Simulation summary

Task: estimate the LDA+U+SOC result for TlGdSe2 (#166).
Answer: magnetization M 1.7 μB/atom

Task: estimate the r2SCAN result for neutral Ag_Pt in AgPtY2 (#123) (supercell of 32 atoms).
Answer: electronic DOS in a window of about ±0.4 eV centered on the Fermi energy 0.634 states/eV per atom

Q: What does PET-OMat-S (machine-learned potential) give for Sn4Pt4PdNi3 (#8)?
A: The formation energy per atom is -0.3 eV atom⁻¹.

Task: estimate the PBEsol+SOC result for Y_Pu (next to 6 B, 2 Pu and 12 Rh) in Rh3Ir3Pu2B4 (#191) (1 out of 4).
Answer: electronic DOS in a window of about ±0.4 eV centered on the Fermi energy 0.867 states/eV per atom, total spin magnetic moment of the cell 13.2 μB, maximum site-projected spin moment 4.450 μB and largest single-atom μ_orb (magnitude) 3.257 μB

Q: What does r2SCAN give for CoRhMnTi(110) (#216) (8.4 Å slab) (remark: doubtful: it includes the strain energy of another functional's geometry)?
A: The γ_surf is 2.3 J m⁻².

Q: What does HSE06 give for neutral V_Zn (site 3 of 4) in Zn8RhMg3 (#8) (supercell of 36 atoms) (remark: doubtful: a label or description may not fit the structure that was computed)?
A: The electronic DOS in a window of about ±0.4 eV centered on the Fermi energy is 0.217 states/eV per atom.

Q: What does PBEsol give for IrTi2Si2(100) (#127) (6.1 Å slab)?
A: The electron work function is 4.3 eV.

Task: estimate the rev-vdW-DF2 result for V3NbO10 (#6).
Answer: formation energy per atom -2.5 eV atom⁻¹

Q: What does PBEsol+D3(BJ) give for AlGaSrS4(100) (#125) (11.0 Å slab)?
A: The calculated lowest direct band-gap energy E_dir is 2.824 eV.

Task: estimate the PBEsol result for Pt_In in hexagonal yttrium indate (#185) (1 out of 6).
Answer: energy of substitution 4.2 eV

Task: estimate the MACE-MPA-0 (machine-learned potential) result for the (100) surface of La2Ni4P3 (I-4m2) (5.9 Å film).
Answer: γ_surf 1.3 J m⁻²

Task: estimate the HISS result for neutral V_Sb (site 2 of 2) in Li4RbCsSb2 (#25) (supercell of 32 atoms) (remark: doubtful).
Answer: total spin magnetic moment of the cell 1 μB

Task: estimate the HSE06 result for AlPd2Zr2Sb(110) (#122) (6.6 Å slab) (remark: doubtful: it includes the strain energy of another functional's geometry).
Answer: γ_surf 1.8 J m⁻²

Task: estimate the HSE12s result for Zr2BN(001) (#63) (9.5 Å slab).
Answer: calculated energy gap 0.0 eV

Task: estimate the MACE-MPA-0 (machine-learned potential) result for VS2 (vanadium(IV) sulfide) (#136).
Answer: cell volume per atom 17 A^3/atom

Task: estimate the r2SCAN result for MnZrP(010) (#62) (5.4 Å slab).
Answer: electronic DOS in a window of about ±0.2 eV centered on the Fermi energy 0.584 states/eV per atom, spin polarization P close to the Fermi level -2.87 % and maximum site-projected spin moment 3.941 μB

Q: What does MVS give for Sc_Ta (site 1 of 4) in MoNb2Ta5C8 (#12) (1 out of 10)?
A: The electronic DOS in a window of about ±0.4 eV centered on the Fermi energy is 0.306 states/eV per atom.

Task: estimate the HSE06 result for Nb_Al in CsCl-type ruthenium monoaluminide (1 out of 16).
Answer: energy of substitution -0.7 eV

Task: estimate the PBEsol result for Ca2Co5Ge4 (C2/m).
Answer: magnetization M 0.1 μB/atom

Task: estimate the HSE06 result for neutral Au_Bi in BiAu7 (#225) (32-atom host supercell, Au-rich regime) (remark: doubtful: it includes the strain energy of another functional's geometry).
Answer: ΔEf -0.1 eV

Task: estimate the r2SCAN result for Ga3Au4MgCa2 (#115).
Answer: a 4.362 angstrom and c-axis length 10.89 angstrom

Task: estimate the BEEF-vdW result for PdRb2F6(111) (#225) (4.9 Å slab) (remark: doubtful: it includes the strain energy of another functional's geometry).
Answer: γ_surf 0.2 J m⁻²

Q: What does r2SCAN+rVV10 give for NiMnS4 (#74) (remark: not the ground state)?
A: The electronic DOS in a window of about ±0.4 eV centered on the Fermi energy is 0.272 states/eV per atom, the spin polarization P close to the Fermi level is -6.65 % and the maximum site-projected spin moment is 3.006 μB.

Q: What does r2SCAN give for neutral Sn_Cu (site 2 of 4) in Sn3Cu8Sc (#156) (supercell of 36 atoms)?
A: The electronic DOS in a window of about ±0.4 eV centered on the Fermi energy is 0.346 states/eV per atom.

Q: What does r2SCAN give for Nb substituting for Pt in Sn3PtS7Te (R3m) (1 in 4)?
A: The energy of substitution is -1.6 eV.

Q: What does PBEsol give for Nb_Zn (site 2 of 4) in 8H-zinc(II) sulfide (1 out of 24) (remark: doubtful: the moment doesn't fit the electron count, so bands are partly filled on this k-mesh)?
A: The total spin magnetic moment of the cell is 1.5 μB and the maximum site-projected spin moment is 0.799 μB.

Q: What does PBEsol give for W3Nb3Ta4 (#38)?
A: The electronic DOS in a window of about ±0.4 eV centered on the Fermi energy is 0.979 states/eV per atom, the Voigt–Reuss–Hill shear modulus is 69.55 GPa, the modulus of elasticity (Hill average) is 189.4 GPa, the frequency of the highest optical mode at Γ in the computed cell is 229.8 cm⁻¹, the Poisson's ratio (Hill) is 0.361 and the longitudinal sound speed in the polycrystalline material is 4.582 km s⁻¹.

Q: What does MS0 give for PbSbO2I (#11)?
A: The calculated energy gap is 2.3 eV.
Measurements on PbSbO2I (alloy, I4/mmm) find a band gap of 2.48 eV (UV/Vis diffuse reflectance).

Task: estimate the PBEsol result for a neutral O vacancy (10-fold site) in CaPuO4 (R-3m) (24-atom cell).
Answer: total spin magnetic moment of the cell 10 μB and maximum site-projected spin moment 2.500 μB

Task: estimate the r2SCAN result for the (010) surface of TiTa2Se4 (C2/m) (8.5 Å film).
Answer: γ_surf 1.0 J m⁻²

Task: estimate the TM result for As_S in WCs2SBr5 (#107) (1 out of 4) (remark: doubtful: it includes the strain energy of another functional's geometry).
Answer: energy of substitution 1.6 eV

Q: What does GW (G0W0@HSE06) give for wurtz-stannite CdAg2GeS4?
A: The calculated largest energy gap near the Fermi level is 1.903 eV and the calculated E_LUMO − E_HOMO is 1.903 eV.
Measurements on CdAg2GeS4 (orthorhombic) find a band gap of 2.32 eV.